ZnMgSSe (Pm), ε<sub>biax</sub> = +0.8% in the (001) plane by GGA-PBEsol → lattice constant a 5.710 Å, lattice constant b 4.012 Å, lattice constant c 7.922 Å, density 3.673 g/cm³, mean distance to the nearest neighbour 2.400 Å, shortest distance from Mg to its first shell of neighbours 2.437 Å
C6H18Cl2N2Pd (C2/m) by r²SCAN+rVV10 → lattice constant a 8.774 Å, lattice constant c 7.476 Å, density 1.832 g/cm³, mean distance to the nearest neighbour 1.195 Å, β of the conventional cell 92.48 °; vs lab value: a = 8.929, b = 8.437, c = 7.542 Å (single crystal, 293 K, single-crystal X-ray diffraction, on the paper's own axes)
CdCu<sub>2</sub>SiS<sub>4</sub> (Ama2) by r²SCAN → lattice constant a 7.530 Å, lattice constant b 7.473 Å, lattice constant c 11.35 Å, density 4.117 g/cm³, mean distance to the nearest neighbour 2.214 Å; vs lab value: CdCu2SiS4 (orthorhombic, Pmn21): density 4.27 g/cm³ (X-ray density)
NbMgSr<sub>2</sub>O<sub>6</sub> (C2/m), ε<sub>biax</sub> = -1.5% in the (001) plane by r²SCAN → lattice constant a 9.646 Å, lattice constant b 5.566 Å, lattice constant c 5.683 Å, density 5.138 g/cm³, mean distance to the nearest neighbour 2.105 Å, shortest distance from Nb to its first shell of neighbours 1.968 Å
Au<sub>2</sub>Pd<sub>3</sub>Ti (Cmmm) by r²SCAN → lattice constant a 4.023 Å, lattice constant b 12.13 Å, lattice constant c 3.860 Å, density 13.42 g/cm³, mean distance to the nearest neighbour 2.743 Å
Al<sub>2</sub>Ga<sub>2</sub>PAs<sub>3</sub> (P3m1), uniaxially strained by +1% along [0001] by HSE06 → lattice constant a 3.965 Å, lattice constant c 13.19 Å, density 4.153 g/cm³, mean distance to the nearest neighbour 2.430 Å, shortest distance from P to its first shell of neighbours 2.396 Å, longest distance from P to its first shell of neighbours 2.412 Å
NbHf<sub>2</sub>Se<sub>3</sub>Te<sub>3</sub> (P3m1) by r²SCAN+rVV10 → lattice constant a 3.756 Å, lattice constant c 19.65 Å, density 7.398 g/cm³, mean distance to the nearest neighbour 2.739 Å, shortest distance from Se to its first shell of neighbours 2.635 Å, longest distance from Se to its first shell of neighbours 2.669 Å
In<sub>4</sub>Y<sub>2</sub>O<sub>9</sub> (Cm), ε<sub>biax</sub> = -1% in the (001) plane by r²SCAN → lattice constant a 13.74 Å, lattice constant b 3.333 Å, lattice constant c 8.473 Å, density 6.824 g/cm³, mean distance to the nearest neighbour 2.147 Å, shortest distance from Y to its first shell of neighbours 2.163 Å
CuNi<sub>3</sub>Fe<sub>2</sub> (P4/mmm), ε<sub>biax</sub> = +1.5% in the (110) plane by GGA-PBEsol → lattice constant a 2.475 Å, lattice constant c 10.66 Å, density 8.936 g/cm³, mean distance to the nearest neighbour 2.458 Å, shortest distance from Ni to its first shell of neighbours 2.450 Å, longest distance from Ni to its first shell of neighbours 2.539 Å
Ag<sub>2</sub>LiPt<sub>9</sub> (P-3m1), ε<sub>biax</sub> = +1.6% in the (0001) plane by r²SCAN → lattice constant a 5.650 Å, lattice constant c 6.727 Å, density 17.66 g/cm³, mean distance to the nearest neighbour 2.741 Å, shortest distance from Pt to its first shell of neighbours 2.723 Å, longest distance from Pt to its first shell of neighbours 2.872 Å
Ni<sub>2</sub>VTe<sub>6</sub> (C2/m), at a pressure of 1.5 GPa by rVV10 → lattice constant a 12.32 Å, lattice constant b 3.762 Å, lattice constant c 10.73 Å, density 6.853 g/cm³, mean distance to the nearest neighbour 2.614 Å, shortest distance from Te to its first shell of neighbours 2.576 Å
CsCl-type CdO, at a pressure of 6 GPa by r²SCAN → lattice constant a 2.865 Å, density 9.065 g/cm³, mean distance to the nearest neighbour 2.481 Å, shortest distance from Cd to its first shell of neighbours 2.481 Å, longest distance from Cd to its first shell of neighbours 2.481 Å, change in volume -3.538 %; vs lab value: CdO (rock-salt, Fm-3m) at ambient pressure: density 8.15 g/cm³
NbSn2 (Fddd), at 3 GPa by r²SCAN → lattice constant a 5.633 Å, lattice constant b 9.808 Å, lattice constant c 19.04 Å, density 8.344 g/cm³, mean distance to the nearest neighbour 2.869 Å, shortest distance from Sn to its first shell of neighbours 2.846 Å; vs lab value: NbSn2 (Fddd): a = 5.626, b = 9.874, c = 19.116 Å (diffraction, on the paper's own axes); NbSn2 (Fddd) at ambient pressure: density 8.08 g/cm³
C<sub>28</sub>H<sub>16</sub>N<sub>2</sub> (C2/c), at a pressure of 1.5 GPa by HSE06+D3 → lattice constant a 10.52 Å, lattice constant b 23.67 Å, lattice constant c 6.999 Å, density 1.469 g/cm³, mean distance to the nearest neighbour 1.159 Å, shortest distance from C to its first shell of neighbours 1.078 Å; vs lab value: C28H16N2 (C2/c): a = 11.053, b = 23.965, c = 7.263 Å (190 K, on the paper's own axes)
Ga<sub>2</sub>Ni<sub>2</sub>LaMg (P-3m1), ε<sub>biax</sub> = +0.8% in the (0001) plane by r²SCAN → lattice constant a 4.236 Å, lattice constant c 7.012 Å, density 6.401 g/cm³, mean distance to the nearest neighbour 2.603 Å, shortest distance from Mg to its first shell of neighbours 2.645 Å, longest distance from Mg to its first shell of neighbours 2.836 Å
Al<sub>3</sub>Pd<sub>4</sub>Hf (R-3m) by r²SCAN → lattice constant a 4.413 Å, lattice constant c 21.72 Å, density 9.316 g/cm³, mean distance to the nearest neighbour 2.636 Å